Computed values

r2SCAN meta-GGA gives YSc4InN6 (C2/m) a formation energy of -1.77 eV atom⁻¹.
rev-vdW-DF2 gives α-SnSe (+1.5% [100] uniaxial strain, lateral dimensions fixed) a total energy per atom referenced to zero strain of 1.030 meV per atom and a uniaxial stress (tension positive) of 0.827 GPa.
Experimentally, unstrained FeCl2 (R-3m) has an ordered moment of 4.5 μB (for Fe, neutron diffraction). DFT (PBEsol) predicts that FeCl2 (C2/m, monoclinic) ((001)-plane biaxial strain: +3%) (remark: not the ground state) has a largest single-site spin moment (m_max) of 3.373 Bohr magnetons.
PBE+D3(BJ) predicts that MoReS4 (Pm, monoclinic) has a shortest bond length from Mo to its first coordination sphere of 2.398 Å and a maximum first-shell Mo–neighbour separation r_max of 2.443 Å.